First-principles data

## Zn3TeO2 (Cmc21)
r²SCAN results
formation energy: -1.12 eV per atom

## LuTiGa (P4/nmm)
HSE results
density of states within about 0.2 eV of the Fermi level: 0.654 states/eV per atom

## ordered ZnSn0.5Ge0.5As2 (I-4)
PBEsol0 results
computed band gap: 1.58 eV

## MoGeSi (P-62m)
PET-OMat-S (machine-learned potential) results
volume: 15.3 Å³ per atom

## ordered HgSe0.4Te0.6 (R3m), [1-100] axis strained uniaxially by -0.75%
SevenNet-l3i5 (machine-learned potential) results
energy relative to the unstrained cell: 0.209 meV/atom
uniaxial stress, positive in tension: -0.259 GPa

## NbNi2Si2 (I4/mmm)
r²SCAN results
volume: 12.8 Å³ per atom

## BaNbNO2 (P4mm)
GGA-PBEsol results
bulk modulus: 121 GPa

## Ba2InBiO6 (Fm-3m)
GGA-PBEsol results
formation energy: -2.01 eV per atom

## La3Al2 (Immm)
rev-vdW-DF2 results
remark: doubtful: it includes the strain energy of another functional's geometry
formation energy: -0.33 eV per atom

## indium monosulfide (Pnnm), under biaxial strain of -3% in the (010) plane
DD-r²SCANH results
remark: doubtful: the result may owe much to the strain of another method's geometry
computed smallest direct gap: 2.569 eV
experimental value: unstrained InS (orthorhombic, Pnnm): smallest direct gap 2.58 eV (single crystal, 10 K, optical absorption)

## ordered Cs0.5Rb1.5Se (P-4m2)
WC results
elastic constant C13: 9.18 GPa
elastic constant C33: 25.59 GPa
elastic constant C44: 5.38 GPa
Poisson's ratio (Hill average): 0.309
longitudinal speed of sound in a polycrystal: 2.587 km/s
transverse speed of sound in a polycrystal: 1.359 km/s

## ordered Ba0.5Sr0.5In0.75Ga0.25Al (I4mm)
HSE results
formation energy: -0.39 eV per atom

## PdAuCuIn (P-1)
GGA-PBEsol results
density of states within about 0.4 eV of the Fermi level: 0.340 states/eV per atom

## Sr4CoAu (P4/mmm)
HSEsol results
remark: doubtful
volume: 38.0 Å³ per atom

## LaPdAs (F-43m)
GGA-PBEsol results
remark: doubtful
mean electronic relative permittivity: 17.31
long-wavelength refractive index (mean over directions): 4.161

## Be2Zn3Se3TeS (Cm)
GGA-PBEsol results
bulk modulus: 69 GPa

## Cs4H4TeS3 (Cm)
r²SCAN results
lowest optical phonon at the zone centre (negative if imaginary): 21.94 cm⁻¹
mean electronic relative permittivity: 3.451
long-wavelength refractive index (mean over directions): 1.858

## Heusler HfRu2Sn (Fm-3m)
HSE results
remark: doubtful
computed smallest direct gap: 0.450 eV

## SrZn2F6 (C2/m)
r²SCAN+D3(BJ)-ATM results
remark: doubtful
hole mass (harmonic mean over directions): 5.396 m_e

## SrMgS2O8 (R-3)
r²SCAN+D4 results
static dielectric constant: 7.9

## Pt4Se3S (I-42m)
r²SCAN results
formation energy: -0.40 eV per atom

## Ti2AlO (P63/mmc)
LDA results
remark: doubtful: it includes the strain energy of another functional's geometry
formation energy: -1.80 eV per atom

## D019 MoIr3, under biaxial strain of +2.4% in the (11-20) plane
r²SCAN results
strain normal to the (11-20) plane: -1.366 %

## AgSnGaF6 (P312), -3% biaxial strain in the (11-20) plane, other dimensions held
GGA-PBEsol results
lowest optical phonon at the zone centre (negative if imaginary): -69.68 cm⁻¹
mean electronic relative permittivity: 3.285
long-wavelength refractive index (mean over directions): 1.812

## CdIn2GeSbAs3 (Cm), uniaxial strain ∥ [010]: +1.5%, transverse dimensions constant
r²SCAN results
remark: doubtful: differences from other cells or methods may come from unequal k-meshes, smearings or other settings; without LO-TO splitting
highest zone-center phonon: 245 cm⁻¹

## K2CdTiO4 (I-4)
MACE-MPA-0 (machine-learned potential) results
remark: doubtful: it relaxed to a cell whose proportions differ from the given one's by over 8%
volume: 18.6 Å³ per atom

## Cu3SnTe4 (I-42m)
r²SCAN results
density: 6.166 g/cm³
mean distance to the nearest neighbour: 2.591 Å
lattice constant a: 6.036 Å
lattice constant c: 12.12 Å
mean distance from the Cu site to its 4 nearest neighbours: 2.561 Å

## ordered Mg0.5Cd0.5Cu (Fm-3m)
r²SCAN results
volume: 15.3 Å³ per atom

## AcScTeO6 (P312)
GGA-PBEsol results
volume: 14.6 Å³ per atom

## Li6S2Se (I4/mmm), under biaxial strain of -0.75% in the (001) plane
optB88-vdW results
volume: 16.0 Å³ per atom

## KLiAgVTe4 (I-4), on the lattice of KNaLiVTe4
PET-MAD-S 1.6+D3(BJ) (machine-learned potential) results
lowest optical phonon at the zone centre (negative if imaginary): 36.90 cm⁻¹

## Rb2KTlI4 (P2/m), [100] axis strained uniaxially by -2.4%
rev-vdW-DF2 results
energy relative to the unstrained cell: 0.778 meV/atom
uniaxial stress, positive in tension: -0.214 GPa